Calculated properties

In experiments on CaSiO3 (C2/c), the volume is 13.27 Å³/atom (diffraction). r2SCAN, at 300 K with vibrations predicts that two-layer pseudowollastonite (CaSiO<sub>3</sub>) has a volume at 300 K with vibrations by r2SCAN of 13.41 Å³ per atom.

r2SCAN, at 300 K with vibrations gives Hf<sub>2</sub>ZrSi<sub>2</sub> [P4/mbm] a volume at 300 K with vibrations by r2SCAN of 18.34 Å³ per atom.

r2SCAN, at 300 K with vibrations gives Sc<sub>5</sub>Si<sub>2</sub>Te<sub>2</sub> [Cmce] a volume at 300 K with vibrations by r2SCAN of 21.73 Å³ per atom.

r2SCAN, at 300 K with vibrations gives ordered BeSn<sub>0.5</sub>Si<sub>0.5</sub>P<sub>2</sub> [I-4] a volume at 300 K with vibrations by r2SCAN of 18.40 Å³ per atom.

r2SCAN, at 300 K with vibrations gives Y3Pd2Zn9 [Immm] a volume at 300 K with vibrations by r2SCAN of 17.70 Å³ per atom.

r2SCAN, at 300 K with vibrations gives MnNi4Al3 [R-3m] a volume at 300 K with vibrations by r2SCAN of 12.00 Å³ per atom.

r2SCAN, at 300 K with vibrations predicts that spinel Y<sub>2</sub>MgTe<sub>4</sub> has a volume at 300 K with vibrations by r2SCAN of 35.52 Å³ per atom.

r2SCAN, at 300 K with vibrations predicts that Zr<sub>2</sub>SnC MAX phase has a volume at 300 K with vibrations by r2SCAN of 18.24 Å³ per atom.

In the lab, LaPd3 (Pm-3m) shows a volume of 18.98 Å³/atom (diffraction). r2SCAN, at 300 K with vibrations gives L12 LaPd3 [Pm-3m] a volume at 300 K with vibrations by r2SCAN of 18.80 Å³ per atom.

r2SCAN+rVV10, at 300 K with vibrations gives Cs<sub>4</sub>V<sub>2</sub>O<sub>7</sub> [C2/m] a volume at 300 K with vibrations by r2SCAN of 21.73 Å³ per atom.

r2SCAN, at 300 K with vibrations predicts that Hf<sub>3</sub>BN<sub>2</sub> [Immm] has a volume at 300 K with vibrations by r2SCAN of 12.45 Å³ per atom.

r2SCAN, at 300 K with vibrations predicts that BiCdO<sub>3</sub> [R3] has a volume at 300 K with vibrations by r2SCAN of 14.57 Å³ per atom.